| crystal | symmetry | method | result | measured |
|---|---|---|---|---|
| Sr3Ge2O4Te3 | R3m | DFT-r2SCAN | electronic permittivity by r2SCAN 5.01 | - |
| cubic Cs2AgAlF6 | Fm-3m, No. 225 | r2SCAN0 | volume 16 Å³ per atom | - |
| NbOCl3 | P-421m | r2SCAN+rVV10 | volume 23 Å³ per atom | volume = 23.43 Å³/atom (diffraction) |
| trigonal MgCd2S3 | P-3m1, No. 164 | r2SCAN+rVV10 | volume 19 Å³ per atom | - |